Computed values

Formula  Space group  Case  measured  Method  Result
BSb  P4₂/mnm  sheared by +2.4% between the [110] and [001] axes  -  HSE06  calculated minimum direct band gap 1.315 eV; orientationally averaged effective hole mass (harmonic average) 0.276 m_e; energy difference ΔE with respect to the unstrained lattice 2.679 meV atom⁻¹; shear stress σ_s 1.896 GPa
HfZrAg  I4mm  -  -  MACE-MPA-0 (machine-learned potential)  shear modulus (VRH average) 40.68 GPa; Young's modulus (Voigt–Reuss–Hill average) 108.2 GPa; elastic modulus C11 174.6 GPa; elastic modulus C12 55.54 GPa; elastic modulus C13 95.02 GPa; elastic modulus C33 115.6 GPa
Ni₄Cu₅Al₃  P3m1  -  -  HSE06  formation energy from the elements -0.27 eV atom⁻¹
Cr₅Ge₃C  P6₃/mcm  -2.4% [0001] uniaxial strain  -  PBEsol  electronic density of states near the Fermi level (within about 0.4 eV) 0.968 states/eV per atom; spin polarization near the Fermi level -3.69 %; largest atomic spin magnetic moment 0.727 μB; energy difference ΔE with respect to the unstrained lattice 5.922 meV atom⁻¹; σ_uniaxial (tensile > 0) -6.133 GPa
C6H4BrNO  P21/c  -  volume = 12.52 Å³/atom (290 K, diffraction)  rVV10  mean atomic volume 11.7 Å^3/atom
Ti₂W₅  C2/m  -  -  HSE06  calculated band gap 0.00 eV
Sc₃P₂Bi  P6₃/mmc  -  -  WC  electronic density of states near the Fermi level (within about 0.4 eV) 0.394 states/eV per atom
AgAlTe2  Pna21  -  AgAlTe2 (I-42d): volume = 29.31 Å³/atom (diffraction)  PBEsol  mean atomic volume 29.9 Å^3/atom